Compound  Symmetry  Case  Theory  Remark  Result  experiment
BaCrNiAs2  I-4m2  at a pressure of 4 GPa  DFT-PBEsol  -  near-Fermi-level density of states (DOS, window half-width ≈ 0.2 eV) 0.516 states/eV per atom; spin polarisation of the electronic states near the Fermi level 36.59 %; largest atomic spin magnetic moment 1.938 μ_B  -
Hf3VC4  Pmmm  on the lattice of Hf3TaC4  DFT-PBEsol  -  near-Fermi-level density of states (DOS, window half-width ≈ 0.2 eV) 0.328 states/eV per atom  -
Sr6AsN  C2/m  -  HISS  -  near-Fermi-level density of states (DOS, window half-width ≈ 0.2 eV) 0.641 states/eV per atom  -
1T-VSe2  P-3m1  -0.8% biaxial strain in the (0001) plane  rVV10  -  near-Fermi-level density of states (DOS, window half-width ≈ 0.2 eV) 0.537 states/eV per atom; average v_F 3.102 10⁵ m/s; spin polarisation of the electronic states near the Fermi level -0.91 %; largest atomic spin magnetic moment 0.747 μ_B; energy difference ΔE with respect to the unstrained lattice 0.967 meV atom⁻¹; average in-plane stress (tensile positive) -0.824 GPa  -
AgCuPS4  I-4  (001) in-plane biaxial strain of -3%  DFT (LDA)  -  near-Fermi-level density of states (DOS, window half-width ≈ 0.2 eV) 0.864 states/eV per atom; energy difference ΔE with respect to the unstrained lattice 2.044 meV atom⁻¹; average in-plane stress (tensile positive) -0.207 GPa  -
AgSn2  Fm-3m  -  rSCAN  doubtful  near-Fermi-level density of states (DOS, window half-width ≈ 0.2 eV) 0.498 states/eV per atom; average v_F 10.92 10⁵ m/s  -
C54 TiSi2  Fddd  (100) in-plane biaxial strain of +0.8%  hybrid DFT (HSE06)  -  near-Fermi-level density of states (DOS, window half-width ≈ 0.2 eV) 0.291 states/eV per atom  -
VWGe2Si2  C2/m  at the lattice parameters of TaWGe2Si2  DFT (r2SCAN)  -  near-Fermi-level density of states (DOS, window half-width ≈ 0.2 eV) 0.358 states/eV per atom; directionally averaged bare plasma frequency 3.652 eV; orientation-averaged ρλ product 17.38 10⁻¹⁶ Ω m²  -
TiTaAlN  P-6m2  -  DFT (r2SCAN)  -  near-Fermi-level density of states (DOS, window half-width ≈ 0.2 eV) 0.384 states/eV per atom  -
SrZn2Ga  R-3m  -  WC  -  near-Fermi-level density of states (DOS, window half-width ≈ 0.2 eV) 0.522 states/eV per atom; average v_F 6.135 10⁵ m/s  -
HfV4W  F-43m  -  DFT (r2SCAN)  -  near-Fermi-level density of states (DOS, window half-width ≈ 0.2 eV) 1.580 states/eV per atom  -
Al4NAs3  Amm2  (010) in-plane biaxial strain of +3%  r2SCAN+rVV10  doubtful: the average over energy may be far from the value at the Fermi level itself, and can even change the other way  near-Fermi-level density of states (DOS, window half-width ≈ 0.2 eV) 0.082 states/eV per atom  -
BaMn2Bi2  P-3m1  -  WC  not the ground state  near-Fermi-level density of states (DOS, window half-width ≈ 0.2 eV) 0.842 states/eV per atom; spin polarisation of the electronic states near the Fermi level -58.42 %; largest atomic spin magnetic moment 4.315 μ_B  BaMn2Bi2 (ThCr2Si2-type, I4/mmm): ordered moment 3.83 μB (single crystal, for Mn, 4 K, single-crystal neutron diffraction)
ScNiF6  R-3  at 6 GPa  optB86b-vdW  -  near-Fermi-level density of states (DOS, window half-width ≈ 0.2 eV) 0.584 states/eV per atom; spin polarisation of the electronic states near the Fermi level 100 %; largest atomic spin magnetic moment 0.796 μ_B  -
VTa4  R-3m  -  DFT-PBEsol  -  near-Fermi-level density of states (DOS, window half-width ≈ 0.2 eV) 1.420 states/eV per atom; Hill shear modulus 61.78 GPa; Young's modulus (Voigt–Reuss–Hill average) 168.3 GPa; stiffness matrix element C11 283.9 GPa; stiffness matrix element C12 164.3 GPa; stiffness matrix element C13 161.7 GPa  -
PdCu2  C2/m  +1.2% uniaxial deformation along [100]  DFT-PBEsol  -  near-Fermi-level density of states (DOS, window half-width ≈ 0.2 eV) 0.367 states/eV per atom; energy difference ΔE with respect to the unstrained lattice 0.635 meV atom⁻¹; uniaxial stress (tension positive) 1.297 GPa  -
HfCu4Zn  F-43m  -  PBEsol+SOC  -  near-Fermi-level density of states (DOS, window half-width ≈ 0.2 eV) 0.197 states/eV per atom  -
Pb2GeSi2  R-3m  -  hybrid DFT (HSE06)  -  near-Fermi-level density of states (DOS, window half-width ≈ 0.2 eV) 0.243 states/eV per atom  -
TiZr2Si2  P4/mbm  on the lattice of TiTa2Si2  DFT-PBEsol  -  near-Fermi-level density of states (DOS, window half-width ≈ 0.2 eV) 0.855 states/eV per atom  -
EuScZn4  Pmmm  -  SOGGA11  -  near-Fermi-level density of states (DOS, window half-width ≈ 0.2 eV) 1.301 states/eV per atom; spin polarisation of the electronic states near the Fermi level 49.28 %; largest atomic spin magnetic moment 6.477 μ_B  -
Mg6Pd2Al  P-3m1  -  hybrid DFT (HSE06)  -  near-Fermi-level density of states (DOS, window half-width ≈ 0.2 eV) 0.232 states/eV per atom  -
Sc2BiS4  C2/m  -  rev-vdW-DF2  -  near-Fermi-level density of states (DOS, window half-width ≈ 0.2 eV) 0.277 states/eV per atom  -
Heusler HfPd2Sn  -  -  DFT-PBEsol  -  near-Fermi-level density of states (DOS, window half-width ≈ 0.2 eV) 0.401 states/eV per atom; average v_F 5.445 10⁵ m/s; stiffness matrix element C11 164.0 GPa; stiffness matrix element C12 171.0 GPa; stiffness matrix element C44 71.90 GPa  -
Hg2Ga2Se3Te  R3m  at the lattice parameters of In2Ga2Se3Te  DFT (LDA)  -  near-Fermi-level density of states (DOS, window half-width ≈ 0.2 eV) 0.477 states/eV per atom  -
Nb4B2SnSe  P-6m2  on the lattice of Nb4B2SnS  SOGGA  -  near-Fermi-level density of states (DOS, window half-width ≈ 0.2 eV) 0.380 states/eV per atom  -
ZrW2Mo2C5  P3m1  on the lattice of TaW2Mo2C5  SCAN  -  near-Fermi-level density of states (DOS, window half-width ≈ 0.2 eV) 0.341 states/eV per atom  -
V3PtN  Pmmm  -  optB86b-vdW  -  near-Fermi-level density of states (DOS, window half-width ≈ 0.2 eV) 0.861 states/eV per atom  -
TiMnTe4  P-3m1  at a pressure of 0.5 GPa  r2SCAN+rVV10  -  near-Fermi-level density of states (DOS, window half-width ≈ 0.2 eV) 0.494 states/eV per atom; spin polarisation of the electronic states near the Fermi level 52.42 %; largest atomic spin magnetic moment 3.602 μ_B  -
Nb3Zn  Pm-3m  at the lattice parameters of Zr3Zn  WC  -  near-Fermi-level density of states (DOS, window half-width ≈ 0.2 eV) 1.515 states/eV per atom; average v_F 2.908 10⁵ m/s  -
NiB  Cmcm  -  DFT (r2SCAN)  -  near-Fermi-level density of states (DOS, window half-width ≈ 0.2 eV) 0.270 states/eV per atom; average v_F 4.831 10⁵ m/s; Hill shear modulus 121.8 GPa; Young's modulus (Voigt–Reuss–Hill average) 318.6 GPa; ν_H 0.308; longitudinal sound speed in the polycrystalline material 7.749 km/s  -
PtIr  Pmmn  -  DFT (LDA)  -  near-Fermi-level density of states (DOS, window half-width ≈ 0.2 eV) 1.076 states/eV per atom; average v_F 4.189 10⁵ m/s  -
Ag3AuInSn  P3m1  -  DFT-PBEsol  -  near-Fermi-level density of states (DOS, window half-width ≈ 0.2 eV) 0.342 states/eV per atom; directionally averaged bare plasma frequency 6.834 eV; unscreened plasma energy in the basal plane 7.089 eV; intraband plasma frequency ω_p (E ∥ c) 6.293 eV; orientation-averaged ρλ product 10.88 10⁻¹⁶ Ω m²; resistivity–mean free path product in the basal plane 10.23 10⁻¹⁶ Ω m²  -